Compound & Symmetry & System & Functional & Remark & Result & experimental value \\
\hline
t-zirconia & - & - & SevenNet-l3i5 (machine-learned potential) & - & compression modulus 159 GPa & ZrO2 (P21/c): bulk modulus 159 GPa (powder, 298 K, synchrotron X-ray diffraction under hydrostatic pressure) \\
U3Ga5 & Cmmm, No. 65 & Ge atom occupying a Ga lattice site (Ge_Ga) (site 2 of 3), 5% Ge substitution & r2SCAN meta-GGA & - & N(E) within ~0.4 eV of EF 1.408 states/eV per atom & - \\
ZrMn6AlSn5 & P-6m2, No. 187 & neutral Al on the Sn site (Al_Sn) (site 3 of 4), 39-atom simulation cell & PBEsol+DMFT & - & largest long-lived d-shell local moment in the paramagnetic state 2.247 Bohr magnetons; highest instantaneous on-site magnetic moment of the d electrons 2.816 Bohr magnetons & - \\
W5Ag & Cmmm, No. 65 & (100) facet, 9.1-Å-thick slab & HSE06 hybrid DFT & doubtful: it includes the strain energy of another functional's geometry & surface energy σ 2.9 J/m^2 & - \\
CsHSe & - & (100) thin film, thickness: approx. 10 Å, indexing: ordered cell, substitution: Tl for outermost Cs & TASK & - & ionisation energy 5.0 eV & - \\
ordered Sn0.4Si0.1Ge0.5 & Cm, No. 8 & neutral vacant Ge site (Va_Ge) (site 4 of 5), 30-atom simulation cell & HSE06 hybrid DFT & - & N(E) within ~0.4 eV of EF 0.141 states/eV per atom & - \\
rhombohedral yttrium oxychloride & - & S atom occupying an O lattice site (S_O), 1 of 8 replaced & DFT-LDA & - & calculated largest gap near EF 3.295 eV; calculated electronic gap between occupied and empty levels 3.295 eV & - \\
zirconium nitride chloride & - & freestanding sheet & MS1 & - & ionisation energy 6.7 eV & - \\
K2AgCoH6 & P-3m1, No. 164 & (11-20) facet, 8.4-Å-thick slab & r2SCAN meta-GGA & - & calculated minimum direct band gap 1.530 eV & - \\
Fe3Ge & Pm-3m & Pd substituting for Ge, 1 in 8 & r2SCAN+rVV10 & - & N(E) within ~0.4 eV of EF 0.526 states/eV per atom; spin polarisation in the vicinity of the Fermi level -17.03 %; largest local magnetic moment (spin contribution) 2.700 Bohr magnetons & - \\
Ba3In2WO9 & P-3m1 & neutral Ba vacancy (site 2 of 2), 45-atom cell & GGA-PBEsol & - & total spin magnetic moment of the cell 2 Bohr magnetons; largest local magnetic moment (spin contribution) 0.270 Bohr magnetons & - \\
Hg4Zn3Te7 & Cm, No. 8 & Cu atom occupying a Hg lattice site (Cu_Hg) (site 4 of 4), 1 of 12 replaced & r2SCAN meta-GGA & - & cell parameter a 7.735 Å; lattice parameter b 4.469 Å; lattice parameter c 25.89 Å; mean dopant-site bond length (CN = 4) 2.558 Å; relative change in volume per atom -1.895 % & - \\